First-principles data

Ti2TaCo6Al3 (space group Pmm2) by DFT-LDA => net moment 0.00 μB per atom
Fe2Ni3, thin (100)-oriented layer, approx. thickness: 7 Å, orientation: {211} (parent cubic basis) by r²SCAN => net moment 1.62 μB per atom
GdLuO3 (space group Pnma) by GGA-PBE => net moment 1.40 μB per atom
IrCo (space group C2/m) by RPBE => net moment 0.58 μB per atom
BaNiF4 (space group Cmc2_1) by GGA-PBEsol => net moment 0.33 μB per atom
LiCo3Fe3SiGe3 (space group R3m) by rSCAN => net moment 0.72 μB per atom
Ra, thin (110)-oriented layer, ~11 Å thick, outermost Ra replaced by Mo by DFT-LDA => net moment 0.00 μB per atom
Co3Ge2S2 (space group R-3m) by WC => net moment 0.05 μB per atom
Ta2RuCo (space group P4/mmm) by r²SCAN (remark: not the ground state) => net moment 0.53 μB per atom
IrCoAl2, thin (110)-oriented layer, ~8 Å thick, outermost Al replaced by Ag by r²SCAN => net moment 0.44 μB per atom
Pd2Ni3 (space group Immm) by GGA-PBEsol => net moment 0.55 μB per atom
PtCrSb2, thin (10-10)-oriented layer, ~7 Å thick, outermost Sb replaced by P by DFT-LDA => net moment 0.74 μB per atom
α-TiBr3, two-dimensional (2D) nanosheet, 1L by PBE+D3(BJ) => net moment 0.25 μB per atom
FeCoNi (space group P3m1) by r²SCAN+rVV10 => net moment 1.79 μB per atom [experiment: Fe0.333Co0.333Ni0.333 (alloy, Fm-3m): saturation moment per atom = 1.702 μB (5 K, SQUID magnetometry)]
Ni3Fe(100) slab (space group I4/mmm), 3.5 Å thick by GGA-PBE => net moment 1.28 μB per atom
RhCo4(110) slab (space group I4/m), 4.0 Å thick by RPBE => net moment 1.67 μB per atom